post-perovskite MgGeO3 (Cmcm), +1% biaxial strain in the (010) plane by DFT (PBEsol) -> lowest optical-branch frequency at the BZ center (negative for an imaginary mode) 120.9 cm^-1, orientationally averaged electronic relative permittivity εr,∞ 4.077, polarization-averaged long-wavelength refractive index 2.019; vs experimental value: unstrained MgGeO3 (phase not stated): refractive index 1.741 (at 589 nm, least principal value)
TlTeS (P1) by rev-vdW-DF2 -> hole effective mass (harmonic mean over directions) 0.207 m_e, Hill shear modulus 11.14 GPa, aggregate Young's modulus Y (VRH) 27.84 GPa, Poisson's ratio νH in the Hill approximation 0.249, polycrystalline longitudinal sound velocity 2.251 km s⁻¹
Y4As3Sb (Cmmm) by r2SCAN+SOC -> atomic volume 26.0 A^3/atom
Sr2SnAgN (P4/mmm) by r2SCAN+SOC -> computed bandgap energy 0.00 eV
ordered PbSe0.25S0.5Te0.25 (Pmmm) by DFT (PBEsol) -> lowest optical-branch frequency at the BZ center (negative for an imaginary mode) -54.66 cm^-1
FeN4 (P-1) by mBEEF -> average DOS within approximately ±0.2 eV of the Fermi level 0.080 states/eV per atom, maximum local spin moment 0.000 Bohr magnetons
Na2AcLuSe4 (P2/m) by hybrid DFT (HSE06) (remark: without LO-TO splitting) -> ω_max(Γ) 177 cm^-1
Mg3HgS3Se (Cm) by DFT (LDA) -> formation energy -1.08 eV atom⁻¹
Sn3WSSe7 (Pm) by hybrid DFT (HSE06) -> computed bandgap energy 0.00 eV
Sc2YAl2N5 (R-3m) by hybrid DFT (HSE06) -> computed minimum direct band gap 2.546 eV, hole effective mass (harmonic mean over directions) 0.440 m_e
Pb6SiO8 (F-43m) by LAK -> computed bandgap energy 2.64 eV
BeZnSnPbP4 (I-4), in the unit cell of BeZnSnPbAs4 by HISS -> computed minimum direct band gap 1.212 eV
ordered ZrS0.5Se1.25Te0.25 (P3m1), in the unit cell of Sn4S2Se5Te by optB88-vdW -> average DOS within approximately ±0.4 eV of the Fermi level 0.250 states/eV per atom
KNO3 (R32) by vdW-DF-cx -> computed minimum direct band gap 3.129 eV
Pb2TiF8 (C2/m), on the lattice of Sn2TiF8 by rVV10 (remark: without LO-TO splitting) -> ω_max(Γ) 596 cm^-1
Sn3Si6C (Imm2) by DFT (PBEsol) -> bulk elastic modulus 80 GPa
VAu5 (P2/m), ε_biax = +0.75% in the (001) plane by DFT (r2SCAN) -> average DOS within approximately ±0.4 eV of the Fermi level 0.467 states/eV per atom, max. Γ phonon freq. (computed cell) 187.6 cm^-1, maximum local spin moment 2.665 Bohr magnetons, strain energy 0.570 meV/atom, half-trace of the in-plane stress tensor (compression negative) 0.769 GPa
LiNbO3-type MgTiO3 (R3c), -1% uniaxial strain along [0001] by DFT (PBEsol) -> atomic volume 10.1 A^3/atom; vs experimental value: unstrained MgTiO3 (R-3): volume 10.26 Å³/atom (diffraction)
Lu3HfPd4 (Cm) by hybrid DFT (HSE06) -> computed bandgap energy 0.00 eV
ZrTi2AlB (P4/mmm) by hybrid DFT (HSE06) -> bulk elastic modulus 137 GPa
ordered CuSn0.5Ge0.5P2 (I-4) by BEEF-vdW -> average DOS within approximately ±0.2 eV of the Fermi level 0.532 states/eV per atom
LaO2 (I4/mmm) by RPA@r2SCAN -> formation energy -2.54 eV atom⁻¹
AgMg2GaO4 (I-42m) by hybrid DFT (HSE06) -> formation energy -1.96 eV atom⁻¹
Ca2AuCuP2 (P-6m2), ε_biax = +1% in the (10-10) plane by DFT (LDA) -> computed bandgap energy 0.00 eV